Formula & Symmetry & Case & Functional & Result & measured \\
\hline
monoclinic AgSbTe & No. 13 & - & r2SCAN+rVV10 & volume 30.6 Å³ per atom & - \\
monoclinic La2MgNiO5 & No. 11 & - & r2SCAN+U & formation energy -2.97 eV per atom & - \\
monoclinic CuO & No. 15 & - & r2SCAN+U & volume 9.7 Å³ per atom & CuO (Cc): volume = 10.19 Å³/atom (diffraction) \\
Cu2NiO3 & P-1 & - & r2SCAN+U & formation energy -0.93 eV per atom & - \\
monoclinic MgV3O9 & No. 15 & - & r2SCAN & calculated band gap 0.07 eV & - \\
trigonal Li6O2(O2) & No. 156 & - & r2SCAN & formation energy -1.74 eV per atom & - \\
monoclinic LiInAlSi2N5 & No. 4 & - & HSE06 & net magnetic moment 0.00 μB per atom & - \\
AlB & Cmcm & - & r2SCAN & volume 9.9 Å³ per atom & - \\
trigonal ReSi2O6 & No. 162 & - & r2SCAN & formation energy -2.38 eV per atom & - \\
orthorhombic ZrVZn & No. 74 & - & r2SCAN & net magnetic moment 0.00 μB per atom & - \\
V3Mn2C2 & I4/mmm & double counting: fixed, bands: pbesol, kelvin: 600 & PBEsol+DMFT at 600 K with a fixed double counting, paramagnetic & paramagnet's gap by DMFT 0.0 eV; mass enhancement by DMFT 1.80; electronic heat capacity coefficient γ by DMFT, per formula unit 37.9 mJ/(mol K²); paramagnet's largest lasting local moment along one axis by DMFT 0.90 μB; largest instantaneous local moment along one axis by DMFT 2.20 μB & - \\
EuNi3N3 & C2/c & - & r2SCAN & density 6.97 g/cm³; energy above competing phases 195 meV/atom; cohesive energy 4.52 eV/atom; states at Fermi level 0.53 per eV per atom & - \\